{"formula": "antifluorite Rb2Te", "sg": "#225", "xc": "r²SCAN", "calculated smallest direct gap [eV]": 2.484}
{"formula": "PtNi3SiGe3", "sg": "#6", "case": "(001) biaxial strain, ε = +0.8%", "xc": "PBEsol", "volume [Å³/atom]": 13.7}
{"formula": "Nb2RuCu", "sg": "#123", "case": "-2% [001] uniaxial strain", "xc": "PET-OMat-S (machine-learned potential)", "volume [Å³/atom]": 15.7}
{"formula": "EuH2", "sg": "#225", "xc": "PET-OMat-S (machine-learned potential)", "lowest optical phonon at the zone centre (negative if imaginary) [cm⁻¹]": 670.3}
{"formula": "BaTiO3", "sg": "#38", "case": "(010) biaxial strain, ε = -1.5%", "xc": "rigid-ion Morse (force field)", "remark": "doubtful", "volume [Å³/atom]": 12.6, "measured": "unstrained BaTiO3 (Amm2): volume 12.87 Å³/atom (diffraction)"}
{"formula": "Au2ZnHfS4", "sg": "I-42m", "xc": "BLYP", "mean electron mass [m_e]": 0.44}
{"formula": "WMoS2Se2", "sg": "#156", "case": "(0001) biaxial strain, ε = +1.2%", "xc": "PBE+D3(BJ)", "energy relative to the unstrained cell [meV/atom]": 4.188, "mean in-plane stress, positive in tension [GPa]": 2.955}
{"formula": "HgSnSe2", "sg": "#166", "xc": "revTPSS", "density of states within about 0.2 eV of the Fermi level [states/eV per atom]": 0.382, "mean Fermi velocity [10⁵ m/s]": 6.171}